When the Ni1 Ru1 Sb1 Te3(100) surface (P2_1, #4) is calculated with r2SCAN, the work function is 4.87 eV.
We ran PBEsol on the Mo1 V1(210) surface (Pm-3m, #221) and found that its surface energy is 3.31 J/m².
When Ba3Y2Zr2Si16N28 (Pm) is calculated with r2SCAN, the shear modulus is 122 GPa and the Young's modulus is 303 GPa.
When Al1 Ga2 Li3 S7 Zn1 (P1, #1) is calculated with HSE06, the calculated band gap is 3.91 eV.
We ran r2SCAN on Ag1 La1 O6 Ti2 (R32, #155) and found that its energy of formation is -2.98 eV per atom.
In the lab, Nb2N3 (Pnma) shows a bulk modulus of 300 GPa (compression in a diamond anvil cell). When Nb2N3 (Pnma) is calculated with LDA, the bulk modulus is 350 GPa.
We ran HSE06+D3 on Mg1 S2 Sn1 (Cmc2_1, #36) and found that its net moment is 0.00 μB per atom.
When Dy2CuGa2O7 (Pnnm) is calculated with r2SCAN, the volume is 12.3 Å³ per atom.
We ran r2SCAN on Ca3HfSnO7 (Cc) and found that its energy of formation is -3.09 eV per atom.
When SrCaCoAlO5 (P212121) is calculated with r2SCAN, the bulk modulus is 110 GPa.
We ran r2SCAN+rVV10 on zinc titanium nitride (P2_1, #4) and found that its energy of formation is -1.07 eV per atom.
We ran r2SCAN+rVV10 on Cu9 Ga2 Ir1 Pt4 (I4/mmm, #139) and found that its energy of formation is -0.21 eV per atom.
When Be4 Mg1 Te5 (Cmc2_1, #36) is calculated with r2SCAN+rVV10, the calculated band gap is 2.60 eV.
We ran HSE06, as a correction to r2SCAN+rVV10 on the (110) surface of TlIn3P4S16 (P-4) (remark: about 0.3 eV less on a face of like energy) and found that its ionisation energy by HSE06 at the most stable face is 7.18 eV and its electron affinity by HSE06 is 4.63 eV.
We ran r2SCAN on Ba2CuUO6 (I4/m) and found that its largest atomic moment is 0.64 μB, its magnetisation is 0.00 T and its lead of parallel spins over the best other order is -2 meV per magnetic atom.
We ran r2SCAN on Ta4Ni3Os3Rh2 (Pm) and found that its energy of formation is -0.39 eV per atom.
When the As1 C3 F8 N3(001) surface (C2/c, #15) is calculated with r2SCAN+rVV10, the ionization potential is 8.98 eV.
In the lab, ZnSe (F-43m) shows a formation enthalpy of -163 kJ/mol, or -0.846 eV/atom. When zinc blende ZnSe (F-43m, #216) is calculated with r2SCAN+rVV10, the energy of formation is -0.82 eV per atom.
Experimentally, SrBi2O6 (P-31m) has an optical gap of 1.93 eV (diffuse reflectance). We ran GW (G₀W₀@r2SCAN) on SrBi2O6 (P-31m) (start: r²SCAN) and found that its calculated band gap is 3.31 eV.
We ran r2SCAN on Bi4Si3Se12 (I-43d) and found that its shear modulus is 15 GPa and its Young's modulus is 36 GPa.
When Ge7 Hf6 Se7 (Cmc2_1, #36) is calculated with r2SCAN+rVV10, the energy of formation is -0.98 eV per atom.
We ran r2SCAN on Mo1 N3 Nd1 (R3c, #161) and found that its density is 7.31 g/cm³ and its energy above competing phases is 21 meV/atom.
We ran r2SCAN on the Cs3 H6 Lu1(101) surface (P-1, #2) and found that its semilocal ionisation energy is 3.56 eV and its semilocal electron affinity is 0.50 eV.
We ran r2SCAN+rVV10 on the ordered Ba0.75Sr0.25Te0.5Se0.5(01-18) surface (R-3m, #166) and found that its adsorption energy of whole H2S in the try's functional is -0.58 eV.
When ordered In0.5Al0.5Te (I4/mcm, #140) is calculated with HSE06, the energy of formation is -0.48 eV per atom.
We ran r2SCAN on As7 Pt1 Te14 Ti14 (R-3, #148) and found that its density is 6.43 g/cm³, its energy above competing phases is 37 meV/atom, its cohesive energy is 4.30 eV/atom and its states at Fermi level is 0.47 per eV per atom.
When B1 Fe2 Ga2 Y1 (P4/mmm, #123) (elements: metals) is calculated with r2SCAN, the energy of the cheapest swap of two unlike atoms is 2.15 eV.
When Fe6 O7 (C2, #5) is calculated with r2SCAN+U+rVV10, the volume is 10.9 Å³ per atom.
When GaSi3C3N (C2221) is calculated with r2SCAN, the density is 4.03 g/cm³ and the cohesive energy is 5.94 eV/atom.
When B3 Na1 Ta1 (R-3m, #166) is calculated with r2SCAN, the volume is 11.6 Å³ per atom.
When Be3 Mg1 Te6 Zn2 (I-42d, #122) is calculated with r2SCAN+rVV10, without spin-orbit coupling, over all directions, the mean electron mass is 0.46 electron masses.
We ran r2SCAN on K1 N1 O1 Si1 (P2_12_12_1, #19) (remark: no self-trapped carrier was found) and found that its hole self-trapping energy is 0.00 eV.